Simulation summary

A15 Nb3Te by AM05 -> atomic volume 18 A^3/atom
tetragonal Zr4Al (I4/m), (001) slab, 4.2 Å film by r2SCAN -> nearest-neighbor distance averaged over all atoms 2.864 Å, height difference between the highest and lowest nuclei in the film 2.105 Å, min. internuclear distance 2.856 Å
Zr5TaAsN5 (P1), far pair by r2SCAN (remark: doubtful: the reference from which the result counts may be unsound) -> binding energy E_b of the defect pair (negative for attraction) -1.514 eV
monoclinic Bi5SbS4Te5 (Cm) by r2SCAN+D3(BJ) -> average layer spacing d_avg 10.08 Å
trigonal MgHgZn4S6 (P3m1), neutral Hg-on-Zn antisite (site 1 of 4), 36-atom cell, from the pure elements by r2SCAN -> formation energy 1.6 eV
monoclinic Ti3Zn2Ga (C2/m), Al at the Ga position, 1 in 6 by r2SCAN -> length of lattice vector a 3.995 Å, b-axis length 11.97 Å, cell parameter along the c axis 3.839 Å, doped-site bond distance d_avg, averaged over the 12 nearest neighbours 2.794 Å, per-atom volume change ΔV/V_0 0.236 %
hexagonal palladium silicide (P-62m), Re at the Si position (site 2 of 2), 11.1% Re by HSE12s -> near-Fermi-level density of states (DOS, window half-width ≈ 0.4 eV) 0.235 states/eV per atom
cubic PtSbSe (P2_13) by MACE-MPA-0 (machine-learned potential) -> ΔE_f -0.5 eV/atom
cubic Ba2ScSbO6 (Fm-3m), Sn at the Sb position, 1 in 4 by WC -> calculated max. energy gap near E_F 3.316 eV, calculated gap between the highest occupied and lowest unoccupied levels 0.000 eV; vs experiment: undoped Ba2ScSbO6 (Fm-3m): band gap = 4.2 eV (powder, diffuse reflectance)
SrSi2-type barium disilicide, Al at the Si position, 1 in 32 by LDA (remark: doubtful: it includes the strain energy of another functional's geometry) -> substitution energy 0.5 eV
tetragonal ordered In0.625Ga0.375Te (I4/mmm), neutral interstitial H atom, 32-atom cell by HSE06 -> near-Fermi-level density of states (DOS, window half-width ≈ 0.4 eV) 0.333 states/eV per atom
monoclinic AgS2 (Cc), neutral Ag vacancy (site 2 of 2), 36-atom cell, S-rich by r2SCAN+D4 -> formation energy 0.9 eV
orthorhombic SrCa2In2Ge (Cmcm) by r2SCAN -> length of lattice vector a 4.581 Å, b-axis length 11.78 Å, cell parameter along the c axis 13.54 Å
NiCuIn4, (101) slab, about 7 Å thick ({111} on the underlying cubic axes), with Al for the outermost In by rev-vdW-DF2 -> near-Fermi-level density of states (DOS, window half-width ≈ 0.2 eV) 0.332 states/eV per atom
trigonal Ba2SeH2 (P-3m1), (10-11) slab, 10.4 Å film by r2SCAN -> EA 0.5 eV
tetragonal YGeS (P4/nmm) by HSE06 -> calculated band gap E_g 0.0 eV
orthorhombic Mg5Rh6Bi (Cmmm), (010) slab, 6.6 Å film by PBEsol -> vacuum work function 4.4 eV
monoclinic ordered Sr0.5Ca2.5Ga2P4 (C2) by SCAN+rVV10 (remark: doubtful: it includes the strain energy of another functional's geometry) -> enthalpy of mixing ΔH_mix from the C2/c end members Sr3Ga2P4 and Ca3Ga2P4 17.07 meV atom⁻¹
rhombohedral indium sulfide (R-3c), Te at the In position, 1 in 16 by HSE06 -> substitution energy 3.6 eV
trigonal ordered Hf0.5Ti0.5Br3 (P-31m), neutral native Hf interstitial, 24-atom cell by HSE06+D3(BJ) -> total spin magnetic moment of the cell 4 Bohr magnetons, largest atomic spin magnetic moment 1.383 Bohr magnetons
orthorhombic V11Fe (Immm) by PBEsol -> Debye temperature Θ_D from the average sound velocity 375.0 K
Ba3FeO4 (R-3c), Ga substituting for Fe, 1 in 4 by r2SCAN -> largest atomic spin magnetic moment 3.214 Bohr magnetons
orthorhombic ZrIrAs (Imm2), neutral native As interstitial, 24-atom cell by r2SCAN -> near-Fermi-level density of states (DOS, window half-width ≈ 0.4 eV) 0.374 states/eV per atom
monoclinic Sr3In4Al2 (C2/m), (010) slab, 9.7 Å film by HISS (remark: doubtful: it includes the strain energy of another functional's geometry) -> specific surface energy 0.8 J/m²